## strontium aluminate (space group P21), under biaxial strain of -1.5% in the (100) plane
DFT-HSE06 results
theoretical smallest direct gap: 6.111 eV
experiment: unstrained SrAl2O4 (P21): band gap = 6.5 eV

## AlGeNO2 (space group Imma)
DFT-HSE06 results
theoretical smallest direct gap: 0.882 eV
hole mass (harmonic mean over directions): 0.575 m_e